Calculated properties

Calculations on orthorhombic Pt5Zn3 (Cmmm) with SCAN (remark: doubtful: it includes the strain energy of another functional's geometry) yield a formation energy of -0.50 eV per atom.
With vdW-DF2, we obtain for orthorhombic Pd2Au5Ag (Pbam) a density of states within about 0.4 eV of the Fermi level of 0.386 states/eV per atom.
With HSE, we obtain for tetragonal NaBTiO4 (I-4) a lattice constant a of 4.929 Å and a lattice constant c of 7.300 Å.
Calculations on tetragonal Pd6Pt2ZnCd3 (I4mm) with PET-OMat-S (machine-learned potential) yield a bulk modulus of 140 GPa.
With GGA-PBEsol, we obtain for N substituting for O (5-fold site) in cubic Ca6TiO8 (Fm-3m) (6.25% N) (remark: doubtful: two programs disagree under PBEsol) a largest spin moment on one atom of 0.482 μB.
With PET-OMAD-S (machine-learned potential), we obtain for monoclinic YAu6Al (C2/m) a bulk modulus of 128 GPa.
Calculations on the cubic SnO2(001) surface (Fd-3m) (11.2 Å film) with r²SCAN yield an electron affinity of 4.93 eV. When SnO2 (P42/mnm) is measured, the electron affinity is 4.8 eV.
Calculations on neutral interstitial F in rhombohedral PbReF6 (R-3) (32-atom cell) with r2SCAN+rVV10 yield a net spin moment of the cell of 11 μB and a largest spin moment on one atom of 1.624 μB.
With BEEF-vdW, we obtain for monoclinic Mo7WN8 (C2/m) (remark: doubtful: it includes the strain energy of another functional's geometry) an energy of mixing from MoN and WN in the P63/mmc structure of 6.878 meV/atom.
Calculations on a neutral Pt-on-Se antisite (site 2 of 3) in trigonal Pt3TeS2Se3 (P3m1) (36-atom cell) with r²SCAN yield a density of states within about 0.4 eV of the Fermi level of 0.210 states/eV per atom.
With LDA, we obtain for the (100) surface of HfTi2Si2 (P4/mbm) (10.3 Å film) a work function of 4.13 eV.
With r²SCAN, we obtain for the trigonal InCdTiCl6(11-20) surface (P312) (9.9 Å film) a theoretical band gap of 0.73 eV.
Calculations on cubic ScTiIrNi (F-43m) with TM yield a density of states within about 0.4 eV of the Fermi level of 0.878 states/eV per atom.
Calculations on In substituting for Al (site 2 of 4) in trigonal NiCu5Al4 (P3m1) (8.33% In) with HSE (remark: doubtful) yield a net spin moment of the cell of 3.611 μB.
With MACE-MPA-0 (machine-learned potential), we obtain for the tetragonal PrAu2Si2(100) surface (I4/mmm) (4.2 Å film) a surface energy of 0.95 J/m².
Calculations on Ca2Ta2O7 (Fd-3m) with B3LYP yield a theoretical widest gap near the Fermi level of 4.085 eV and a theoretical gap between filled and empty levels of 4.085 eV.
Calculations on Cu substituting for Au in FrKAu4P2 (I-4m2) (1 in 16) with DD-RSH-CAM yield a theoretical widest gap near the Fermi level of 1.707 eV and a theoretical gap between filled and empty levels of 1.707 eV.
With HISS, we obtain for the (100) surface of CdHg2Te3 (I-4m2) (9.2 Å film) a theoretical band gap of 1.72 eV.
Calculations on Cd substituting for Pd (site 2 of 3) in orthorhombic Ba2Pd4SbBi3 (C222) (1 in 12) with r²SCAN yield a density of states within about 0.4 eV of the Fermi level of 0.447 states/eV per atom.
Calculations on PuP (Fm-3m) with GGA-PBEsol yield a density of states within about 0.4 eV of the Fermi level of 2.851 states/eV per atom, a spin polarisation near the Fermi level of 94.10 % and a largest spin moment on one atom of 4.503 μB. When it is measured, the ordered moment is 0.75 μB (for Pu).
With HSE, we obtain for Sn substituting for Nb (next to 9 Nb and 5 Ta) in Ta2Nb5 (C2/m) (1 in 20) (remark: doubtful) a substitution energy of -0.77 eV.
With BEEF-vdW, we obtain for a neutral Cd-on-Zn antisite (site 1 of 2) in monoclinic Cd2ZnS2Se (Cm) (24-atom cell, from the pure elements) (remark: doubtful: it includes the strain energy of another functional's geometry) a formation energy of 0.45 eV.
With r2SCAN+rVV10, we obtain for the (001) surface of Co5Se8 (F-43m) (14.5 Å film) a work function of 5.17 eV.
Calculations on a neutral In-on-Sn antisite in Mg9InSn2 (P4/mmm) (24-atom cell) with r²SCAN (remark: doubtful) yield a density of states within about 0.4 eV of the Fermi level of 0.339 states/eV per atom.
With GGA-PBEsol, we obtain for the monoclinic Sc5AsSe5(100) surface (C2/m) (5.7 Å film) a work function of 3.85 eV.
With HSE, we obtain for a neutral Mo-on-W antisite (site 1 of 3) in rhombohedral W7Mo (R-3m) (32-atom cell) a density of states within about 0.4 eV of the Fermi level of 0.341 states/eV per atom.
Calculations on a neutral Ca-on-Ag antisite (next to 5 Ag, 3 Ca and 4 Zn) in Ca2Ag5Zn5 (Pmmm) (24-atom cell, from the pure elements) with GGA-PBEsol yield a formation energy of 0.85 eV.
Calculations on Sb substituting for Si in orthorhombic Bi2SiO5 (Cmc21) (1 in 4) with GGA-PBEsol yield a net spin moment of the cell of 1 μB and a largest spin moment on one atom of 0.172 μB.
Calculations on neutral interstitial H in trigonal KLiRhF6 (P312) (27-atom cell) with r²SCAN yield a largest shift of a host atom of 0.718 Å.
Calculations on ScTiP (P4/nmm) with PET-OMAD-S (machine-learned potential) yield an elastic constant C44 of 82.42 GPa, a Poisson's ratio (Hill average) of 0.276, a longitudinal speed of sound in a polycrystal of 6.925 km/s, a transverse speed of sound in a polycrystal of 3.850 km/s and an elastic Debye temperature of 505.3 K.
With r²SCAN, we obtain for the orthorhombic Ti2CoNiSi2(010) surface (Pmc21) (6.9 Å film) a surface energy of 2.72 J/m².
With PBEsol+DMFT, we obtain for Zn substituting for Mn in B2 NiMn (25% Zn) a largest lasting moment of a d shell in the paramagnet of 3.522 μB and a largest instantaneous moment of a d shell of 3.672 μB.